Calculated properties

| compound | space group | theory | volume [A^3/atom] | experiment |
|---|---|---|---|---|
| Li2Te (dilithium telluride) | P4/nmm | PBEsol+D3 | 20 | Li2Te (Fm-3m): volume = 22.93 Å³/atom (diffraction) |
| WNi4 | I4/m | MACE-MPA-0 (machine-learned potential) | 12 | volume = 11.67 Å³/atom (diffraction) |
| RhSn2 | Fm-3m | r²SCAN | 21 | RhSn2 (I4/mcm): volume = 19.37 Å³/atom (diffraction) |
| LaPtAu2 | I4/mmm | r²SCAN | 21 | - |